Computed values

tetragonal germanium oxide | the Wannier-Mott model (on r2SCAN's masses and permittivity) (remark: by the Wannier-Mott model) | calculated excitonic binding energy entering the optical bandgap 0.18 eV
Ho-Au-Zn compound Ho2AuZn16 [R3m, No. 160], (01-11) surface | DFT-r2SCAN | E_surf 1.25 J m⁻²
barium iridium oxide (Ba3Ir2O9) [R-3m, No. 166], (0001) surface, slab: large | RPBE | RPBE adsorption energy of H -0.85 eV | RPBE Ead(CH3) 0.49 eV | RPBE adsorption energy of H relative to that of CH3 -1.34 eV
Nb-W compound Nb5W3 [P4/mmm, No. 123], (001) surface | DFT-r2SCAN | E_surf 2.60 J m⁻²
tetragonal perovskite strontium stannate | DFT-r2SCAN | atomic volume 13.2 Å3/atom; vs measured: SrSnO3 (Pnma): volume = 13.07 Å³/atom (diffraction)
AgCuAl2Te4 [I-4], neutral Cu vacancy | r2SCAN+rVV10 | net magnetic moment of the vacancy supercell relative to the pristine supercell 0.00 μB
Al4C2SeS [I-4, No. 82], Bi_Se | the study of a defect (r2SCAN, along one configuration coordinate) | full width at half maximum of the defect emission at 300 K 0.36 eV | Huang-Rhys factor of the defect 5.6
Zr-Co-Ga compound ZrCoGa [P-62m, No. 189], (30-32) surface | DFT-r2SCAN | work function 4.05 eV
CsNaTiO3 [Cmcm], interstitial H | derived from the study of a defect (r2SCAN, against HSE06's band edges), and from the study of self-trapping (r2SCAN, with the carrier's self-interaction removed) | energy to replace an electron hole with H⁺ -0.99 eV
CdGa2GeN4 [I-42m], (110) surface | DFT-r2SCAN | E_surf 1.77 J m⁻²
Sm-Ni-Ir compound SmNiIr [Imma, No. 74] | DFT-r2SCAN | enthalpy of formation -0.63 eV/atom
K3P [P63/mmc] | r2SCAN+rVV10 | crystallographic density Dx 1.80 g/cm^3 | formation energy with respect to competing phases -53 meV atom⁻¹ | cohesion energy 1.95 eV/atom
potassium titanium sulfide (K3TiS3) [C2/m, No. 12] | DFT-r2SCAN | shear modulus G 10 GPa | modulus of elasticity 26 GPa
m-lanthanum vanadate (001) surface | band alignment in G0W0 (on r2SCAN's bands) | G₀W₀ ionization energy (IE) of the lowest-energy facet 8.78 eV | one-shot GW electron affinity at the most stable facet 3.06 eV
Fe-Zn compound Fe5Zn3 [R-3m, No. 166] | DFT-r2SCAN | mean specific surface energy of the Wulff polyhedron 1.937 J m⁻² | Wulff shape flatness 1.04 | elongation of the crystal's equilibrium form 1 | sphericity of the Wulff shape 0.97 | formation energy of a 5 nm nanoparticle 0.225 eV/atom
Rh3SnBi2 [Cmcm] | DFT-r2SCAN | crystallographic density Dx 11.51 g/cm^3 | formation energy with respect to competing phases 8 meV atom⁻¹ | cohesion energy 4.32 eV/atom | N(EF) 0.48 per eV per atom
Nb-W-Mo compound Nb2W3Mo2 [R-3m, No. 166], (10-10) surface | DFT-r2SCAN | work function 4.01 eV
K2Hg3Ge2Se8 [Aea2, No. 41] | r2SCAN+rVV10 | atomic volume 28.7 Å3/atom; vs measured: volume = 28.50 Å³/atom (diffraction)
La3AgSiS7 [P63] | DFT-r2SCAN | calculated energy gap 2.27 eV
TiGa3 [Pm-3m] | DFT-r2SCAN | total magnetic moment per atom 0.00 μB per atom
C36 Laves phase MgNi2 (10-10) surface | DFT-r2SCAN (remark: on (10−10), C next to Ni, O to Mg and Ni) | DFT-r2SCAN energy of side-by-side CO2 dissociation products -1.84 eV
scandium manganese silicide (Sc2Mn3Si) [P6_3/mmc, No. 194] | DFT-r2SCAN | bulk modulus K 78 GPa
SrYCuS3 [Cmcm] | DFT-HSE06 | total magnetic moment per atom 0.00 μB per atom
titanium oxide (Ti19O30) [P1, No. 1] | DFT-r2SCAN | bulk modulus K 213 GPa
Ge3Se4 [C2/m, No. 12] | r2SCAN+rVV10 | crystallographic density Dx 5.59 g/cm^3 | formation energy with respect to competing phases 107 meV atom⁻¹ | cohesion energy 3.44 eV/atom | N(EF) 0.32 per eV per atom
cadmium manganese iodide (CdMnI4) [C2/m, No. 12] | r2SCAN+U+rVV10 | atomic volume 35.0 Å3/atom
Hf3SnO8 [P-1] | HSEsol | total magnetic moment per atom 0.00 μB per atom
Al2GeSe [I-42d, No. 122] | derived from HSE06, and from the study of doping limits (r2SCAN+rVV10, against HSE06's band edges) | Fermi energy range ΔEF between the two doping limits 1.19 eV
LiBeBO3 (10-1) surface [P2_1/c, No. 14] | band alignment in G0W0 (on r2SCAN's bands) | G0W0 ionization potential 9.13 eV | one-shot GW electron affinity at the most stable facet -0.71 eV
CuSbS3 [R-3, No. 148] | r2SCAN+rVV10 | atomic volume 20.7 Å3/atom
K2Na2OBr2 [I4/mmm] | evGW0 | calculated energy gap 4.54 eV
Mg-Ta-Ir compound MgTaIr2 [I4/mmm, No. 139] | DFT-r2SCAN | atomic volume 15.4 Å3/atom